DFT (LDA) run on Ga2AlPAs2 in P3m1, at 3 GPa finished: calculated band gap = 1.13 eV
DFT-PBEsol run on K2CuAgHf2S6 in Amm2 finished: energy of formation = -1.25 eV/atom
DFT-HSE06 run on MgCd2Te3 in Cc, +1% uniaxial strain along [010], other dimensions held finished: calculated band gap = 2.03 eV
DFT-PBEsol run on Mg2GdAg in I4/mmm finished: net moment = 0.00 μB/atom
DFT-HSE06 run on Cs4RbAuO2Se in P4/mmm (remark: doubtful) finished: mean electron mass = 0.59 m_e
PET-MAD-S 1.6 (machine-learned potential) run on Pb3Hg3S2Te4 in P3m1 (remark: without LO-TO splitting) finished: top optical phonon = 211 cm-1
r²SCAN50 run on Cd2ZnSSe2 in Cmc21, +2.4% uniaxial strain along [100] finished: calculated band gap = 4.48 eV
rSCAN run on HfSn4S4Se6 in P3m1 finished: mean electron mass = 0.45 m_e
DFT-HSE06 run on La2ZnPtO6 in C2/m (remark: doubtful: it includes the strain energy of another functional's geometry) finished: energy of formation = -2.34 eV/atom
TASK run on Cs3SO4H in P-43m finished: mean electron mass = 0.61 m_e
DFT-HSE06 run on cobalt hafnium germanide Co6HfGe4 in P-6m2 finished: calculated band gap = 0.00 eV
DFT-PBEsol run on Pu-Co compound Pu2Co in P-62m, +2.4% biaxial strain in the (0001) plane finished: lattice constant a = 7.098 Å, lattice constant c = 3.990 Å, density = 15.66 g/cm³, mean distance to the nearest neighbour = 2.737 Å, shortest distance from Pu to its first shell of neighbours = 2.640 Å, longest distance from Pu to its first shell of neighbours = 3.725 Å; vs observed: unstrained Pu2Co (Fe2P type, P-62m): density = 14 g/cm³ (X-ray); unstrained Pu2Co (P-62m): a = 7.763, c = 3.648 Å (X-ray diffraction)
HSE06+D3 run on Bi2OS2 in P4/nmm finished: calculated smallest direct gap = 1.277 eV; vs observed: optical gap = 0.99 eV (from a Tauc plot that assumes a direct transition, at an unstated temperature, by diffuse reflectance, on a powder)
DFT-PBEsol run on iron aluminum silicide FeAlSi2 in Cmcm, +4.5% uniaxial strain along [001], other dimensions held finished: density of states within about 0.2 eV of the Fermi level = 0.399 states/eV per atom, energy relative to the unstrained cell = 22.00 meV/atom, uniaxial stress, positive in tension = 11.68 GPa
DFT-PBEsol run on Au2ZnSiS3Te in Cm finished: volume = 22.0 Å³/atom
DFT-HSE06 run on double perovskite Ba2CdWO6 finished: calculated smallest direct gap = 4.800 eV, shear modulus (Hill average) = 58.91 GPa, Young's modulus (Hill average) = 153.7 GPa, elastic constant C11 = 211.9 GPa, elastic constant C12 = 90.76 GPa, elastic constant C44 = 57.81 GPa
mTASK run on AuAlSe2 in I-42d finished: mean electron mass = 0.15 m_e
optB88-vdW run on titanium aluminum carbide Ti2Al2C3 in C2/m finished: calculated band gap = 0.00 eV
DFT-PBEsol run on lithium silver niobium selenide LiAg2NbSe4 in P-42m finished: calculated smallest direct gap = 1.315 eV
rVV10 run on iron boride Fe5B2 in Cmmm finished: energy of formation = -0.17 eV/atom
DFT-r2SCAN run on InAl4N2Sb3 in R3m finished: density of states within about 0.2 eV of the Fermi level = 0.163 states/eV per atom
DFT-PBEsol run on Ru-Ni compound RuNi8 in I4/mmm finished: energy of formation = 0.05 eV/atom
r²SCAN+rVV10 run on ordered BaZr0.75Ti0.25O3 in P4/mmm (remark: doubtful) finished: hole mass (harmonic mean over directions) = 1.467 m_e
vdW-DF-cx run on Nb-Ir-Mn compound Nb2Ir5Mn in Amm2 finished: density of states within about 0.2 eV of the Fermi level = 0.633 states/eV per atom, spin polarisation near the Fermi level = -20.09 %, largest spin moment on one atom = 2.531 μB